Computed values

| Formula | Symmetry | System | Functional | Remark | Result | experiment |
|---|---|---|---|---|---|---|
| ordered AlP$_{0.75}$As$_{0.25}$ | No. 160 | - | PBE | - | cell length a 3.932 angstrom; length of lattice vector c 38.54 angstrom; crystal density 2.662 g cm⁻³; mean nearest-neighbour distance 2.393 angstrom; minimum atomic pair distance r$_{min}$ 2.383 angstrom | - |
| YSc2InN4 | I-4m2 | neutral Sc vacancy (site 1 of 2), 32-atom cell | PBEsol | doubtful: the moment doesn't fit the electron count, so bands are partly filled on this k-mesh | total spin moment per cell 1.407 Bohr magnetons; largest local spin magnetic moment μ$_{spin}$ 0.131 Bohr magnetons | - |
| Sc$_{2}$Se$_{2}$Te | No. 119 | (1 0 0) surface, 8.2 Å film | PBE | - | CBM depth below vacuum 5.08 eV | - |
| Ga$_{3}$AsN$_{2}$ | No. 36 | - | LDA | - | cell volume per atom 14.1 Å³ per atom | - |
| ordered K$_{0.25}$Na$_{0.75}$I | No. 221 | Se incorporated on the I sublattice (SeI) (next to 6 Na), 1 in 16 | HSE06+D3(BJ) | doubtful: differences from other cells or methods may come from unequal k-meshes, smearings or other settings | theoretical largest E$_{g}$ near the Fermi energy 2.825 eV; theoretical gap between the highest occupied and lowest unoccupied levels 1.387 eV | - |
| GeO | No. 129 | 2D form, 3 layers | rev-vdW-DF2 | - | orientationally averaged effective hole mass (harmonic average) 1.510 m₀ | - |
| AlB2-type YB$_{2}$ | - | - | PBEsol | - | theoretical bandgap energy 0.00 eV | band gap = 0 eV (metallic, no gap) |
| GaAlP2 | Pmn21 | (100) surface, 5.8 Å film | LDA | - | CBM depth below vacuum 4.80 eV | - |
| ordered Hf$_{0.25}$Zr$_{0.25}$Ti$_{0.5}$O$_{2}$ | No. 44 | (0 1 0) surface, 10.1 Å film | r2SCAN | - | specific surface energy 1.03 J m-2 | - |
| rock-salt NaBr | No. 225 | - | PBE | - | cell length a 6.042 angstrom | a = 5.96 Å (rock-salt (B1), 298 K) |
| Mg$_{3}$I$_{5}$Cl | No. 157 | - | r2SCAN+D3(BJ) | - | crystal density 4.183 g cm⁻³; mean nearest-neighbour distance 2.744 angstrom; cell length a 7.041 angstrom; length of lattice vector c 6.869 angstrom; I–neighbour distance averaged over the 3 closest atoms 2.908 angstrom; Cl–neighbour distance averaged over the 3 closest atoms 2.564 angstrom | - |
| SrInAl2Sb | P3m1 | Sn substituting for In, 16.7% Sn | PBEsol | - | cell length a 4.548 angstrom; length of lattice vector c 7.716 angstrom; average of the 4 shortest interatomic distances from the doping site 2.731 angstrom; change in cell volume per atom -0.035 % | - |
| Cs$_{2}$PdC$_{2}$ | No. 164 | - | PBE | - | cell length a 5.741 angstrom; length of lattice vector c 5.304 angstrom; crystal density 4.346 g cm⁻³; mean nearest-neighbour distance 2.257 angstrom; minimum atomic pair distance r$_{min}$ 1.272 angstrom | a = 5.624 Å (X-ray powder diffraction) |
| ordered In$_{0.25}$Ga$_{0.75}$Se | No. 156 | Bi incorporated on the Se sublattice (BiSe) (site 4 of 4), 1 in 16 | LDA | - | theoretical largest E$_{g}$ near the Fermi energy 0.223 eV; theoretical gap between the highest occupied and lowest unoccupied levels 0.000 eV | - |
| VO2 | - | (100) film, about 11 Å thick, with S for the outermost O | PBEsol | - | total magnetic moment per atom 0.32 Bohr magnetons per atom | - |
| V6As5P | P-62m | - | WC | doubtful: it includes the strain energy of another functional's geometry | mixing energy relative to VP and VAs in the P63/mmc structure 2.863 meV atom⁻¹ | - |